When tetragonal lead(II,IV) oxide (Pb$_{3}$O$_{4}$) [P4$_{2}$/mbc] (ε_[110] = -3.6%, uniaxial) is calculated with optB88-vdW, the hole effective mass (harmonic mean over directions) is 1.033 m_e. We ran DFT-HSE06 on tetragonal B$_{2}$GeMgN$_{4}$ [I$\bar{4}$2m] and found that its bulk modulus is 261 GPa. We ran HISS on β-cobalt and found that its net spin moment is 1.77 μB per atom. In the lab, it shows a saturation moment per atom of 1.7 μB (close-packed cubic). We ran DFT-r2SCAN on AgInTe2 [Pmn21] and found that its DOS within ~0.4 eV of E$_{F}$ is 0.069 states/eV per atom and its total energy with respect to the I$\bar{4}$2d-ordered phase is 55.34 meV/atom. We ran HSE06+D3 on C4H12F4O2Se2Sn2 [P-1] (+2.4% uniaxial strain along [100], other dimensions held) and found that its average nearest-neighbor distance ⟨d$_{NN}$⟩ is 1.408 Å, its minimum first-shell distance around O is 1.713 Å and its longest O–neighbour distance in the first coordination sphere is 1.713 Å. We ran DFT-PBEsol on Pd2C [I4/mcm] (on the lattice of Pd2B) and found that its DOS within ~0.2 eV of E$_{F}$ is 0.512 states/eV per atom. We ran PET-OMat-S (machine-learned potential) on tetragonal Ge$_{2}$Hf$_{2}$Zr [P4/mbm] and found that its heat of formation is -0.73 eV/atom. We ran DFT-r2SCAN on triclinic In$_{3}$S$_{2}$SeTe [P$\bar{1}$] (P$\bar{1}$ configuration, 60% heteroatomic pairs) and found that its heat of formation is -0.58 eV/atom. When Sr4CaCd [P4/mmm] is calculated with PET-OMAD-S (machine-learned potential) (remark: without LO-TO splitting), the highest optical phonon frequency at Γ is 128 cm^-1. When trigonal CdMg$_{7}$S$_{6}$Se$_{2}$ [P3m1] (biaxial ε$_{∥}$ = +3%, (0001) plane) is calculated with HSEsol, the computed min. direct gap is 3.237 eV. When AuAgPdSn [Ama2] (on the lattice of AuCuPdSn) is calculated with TM, the DOS within ~0.2 eV of E$_{F}$ is 0.356 states/eV per atom. When Ba2Ag2Pd2Sb3 [I-4m2] is calculated with PET-OMat-S (machine-learned potential), the average volume per atom is 28.0 Å3/atom. We ran TASK on cubic perovskite thallium manganese fluoride (ε_[001] = +2%, uniaxial) (remark: doubtful) and found that its hole effective mass (harmonic mean over directions) is 4.545 m_e. When monoclinic ordered NbMo$_{2.5}$W$_{2.5}$ [P2/c] (biaxial ε$_{∥}$ = +0.5%, (001) plane) is calculated with r²SCAN+SOC, the DOS within ~0.4 eV of E$_{F}$ is 0.453 states/eV per atom. We ran BEEF-vdW on tetragonal Co$_{4}$Rh$_{5}$Zn [P4/mmm] and found that its net spin moment is 0.94 μB per atom. We ran r²SCAN+D3(BJ) on orthorhombic B$_{3}$In$_{3}$N$_{4}$Sb$_{2}$ [Amm2] and found that its heat of formation is 0.09 eV/atom. We ran PET-OMat-S (machine-learned potential) on ZnV2O6 [C2] (-3% uniaxial strain along [100], other dimensions held) and found that its strain-induced change in total energy is 2.418 meV/atom and its uniaxial stress (tension positive) is -1.690 GPa. When tetragonal B$_{2}$Fe$_{2}$Pt [P4/mbm] is calculated with HISS, the net spin moment is 1.16 μB per atom. When tetragonal AlCo$_{2}$Cu$_{2}$PbTi$_{2}$ [P$\bar{4}$m2] is calculated with DFT-r2SCAN, the DOS within ~0.2 eV of E$_{F}$ is 0.575 states/eV per atom. We ran SevenNet-0 (machine-learned potential) on orthorhombic Rh$_{10}$VW [Imm2] and found that its softest optical mode frequency at q = 0 (negative if unstable) is 85.36 cm^-1. When alpha-silicon nitride is calculated with GFN1-xTB (tight binding), the average volume per atom is 11.4 Å3/atom. Experiment gives it a volume of 10.49 Å³/atom (diffraction). When monoclinic C$_{2}$Ge$_{2}$Si$_{3}$Sn [Cm] (at p = 3 GPa) is calculated with DFT-r2SCAN, the cell parameter a is 11.20 Å, the lattice parameter b is 3.146 Å, the unit-cell parameter c is 7.162 Å, the volumetric mass density is 4.949 g cm⁻³, the average nearest-neighbor distance ⟨d$_{NN}$⟩ is 2.061 Å and the minimum first-shell distance around Ge is 2.331 Å. When NiAs-type scandium monotelluride is calculated with DFT-HSE06, the DOS within ~0.2 eV of E$_{F}$ is 0.473 states/eV per atom. When φ-AgIn$_{2}$ (ε_[110] = +1.5%, uniaxial) is calculated with r²SCAN+D3(BJ)-ATM+SOC, the computed E$_{gap}$ is 0.00 eV. Experiment gives unstrained AgIn2 (C16, I4/mcm) a band gap of 0 eV (a metal, no gap).